PBE gives Ba3BPO3 (space group P63/mmc) (+1% biaxial strain in the (0001) plane) a volume of 23.7 Å³ per atom. When unstrained Ba3BPO3 (P63/mmc) is measured, the volume is 22.13 Å³/atom (diffraction).
GFN1-xTB (tight binding) predicts that In6N5P (space group Cm) (remark: without LO-TO splitting) has a highest zone-center phonon of 430 cm⁻¹.
PBEsol+D3(BJ) gives Ga2S3 (space group R-3c) a theoretical band gap of 0.24 eV. Experimentally, Ga2S3 (monoclinic, Cc) has a band gap of 3.05 eV (single crystal, 300 K, thermoreflectance).
MEAM (force field) gives Fe2CoNi (space group P4/mmm) (remark: without LO-TO splitting) a highest zone-center phonon of 282 cm⁻¹.
PBEsol+D3(BJ) predicts that Pb3Zn3STe5 (space group P3m1) (remark: doubtful) has a hole mass (harmonic mean over directions) of 0.429 m_e.
PBEsol predicts that Ga2NP (space group P3m1) (ε_biax = +1.5% in the (0001) plane) has a volume of 15.8 Å³ per atom.
r2SCAN predicts that marcasite-type FeSe2 (space group Pnnm) has a volume of 16.4 Å³ per atom. In experiments on it, the volume is 16.58 Å³/atom (diffraction).
PBE+D3(BJ) predicts that SnNbS4 (space group P3m1) (lattice fixed to that of SnPtS4) has a density of states within about 0.2 eV of the Fermi level of 0.462 states/eV per atom.
PBE predicts that SmDyCrSi2 (space group C2/m) has a formation energy of -0.55 eV per atom.
PET-MAD-S 1.6 (machine-learned potential) gives LiBeN (space group P2_1/c) a volume of 8.4 Å³ per atom. In the lab, it shows a volume of 8.58 Å³/atom (diffraction).
PBE0@PBE predicts that KTaO3 (space group Pm-3m) (ε_biax = +1.6% in the (001) plane) has a theoretical band gap of 4.49 eV. Experiment gives KTaO3 (Pm-3m) a band gap of 3.5 eV (n-type).
WC predicts that SiC3 (space group R3m) (ε_biax = +1.5% in the (0001) plane) has a theoretical smallest direct gap of 3.120 eV.